{"compound": "Sn2SeTe", "space_group": "P21/m, No. 11", "system": "freestanding sheet, 2-layer", "method": "HSE06@PBE", "calculated lowest direct bandgap [eV]": 1.240}
{"compound": "SnSiO4", "space_group": "P-421m, No. 113", "system": "(100) surface plane, 9.1-Å-thick slab", "method": "HSE06@PBE", "calculated lowest direct bandgap [eV]": 3.586}
{"compound": "wurtzite SnC", "system": "(10-10) surface plane, slab thickness 12.3 Å, H-passivated", "method": "PW91", "calculated lowest direct bandgap [eV]": 1.890}
{"compound": "zinc-blende InP", "space_group": "F-43m, No. 216", "system": "(110) surface plane, 12.5-Å-thick slab", "method": "GLLB-SC", "calculated lowest direct bandgap [eV]": 2.141, "observed": "bulk InP (sphalerite, F-43m): band gap = 1.35 eV (at Γ)"}
{"compound": "PbF2", "space_group": "P212121", "system": "(001) surface, 12.1 Å film", "method": "HSEsol", "calculated lowest direct bandgap [eV]": 5.601, "observed": "bulk PbF2 (CaF2 type, Fm-3m): band gap = 5.0 eV (approximate)"}
{"compound": "GaBAs2", "space_group": "R3m, No. 160", "method": "DFT (PBE)", "calculated lowest direct bandgap [eV]": 0.147}
{"compound": "c-BN", "system": "(110) surface plane, 14.0-Å-thick slab", "method": "HSE06@PBE", "calculated lowest direct bandgap [eV]": 4.527, "observed": "BN (hexagonal (h-BN), P63/mmc): smallest direct gap = 6.45 eV (film, doped, 300 K, photocurrent excitation spectroscopy)"}
{"compound": "beta-GaAlO3", "system": "(100) surface plane, 5.9-Å-thick slab", "method": "DFT (PBEsol)", "calculated lowest direct bandgap [eV]": 3.221, "observed": "GaAlO3 (alloy, R-3c): band gap = 6.45 eV (film, XPS energy-loss onset)"}
{"compound": "Sc2AlN3", "space_group": "I4/mmm", "system": "(110) surface, 6.6 Å film", "method": "r²SCANh", "calculated lowest direct bandgap [eV]": 1.956}
{"compound": "chalcopyrite ZnGeP2", "space_group": "I-42d, No. 122", "method": "DFT (LDA)", "calculated lowest direct bandgap [eV]": 1.226, "observed": "smallest direct gap = 2.34 eV (300 K, reflectance spectra)"}
{"compound": "KF", "space_group": "Fm-3m", "method": "PBE0@PBE", "calculated lowest direct bandgap [eV]": 8.843, "observed": "band gap = 11.0 eV"}
{"compound": "AlBAs2", "space_group": "R3m", "method": "hybrid DFT (HSE06)", "calculated lowest direct bandgap [eV]": 1.211}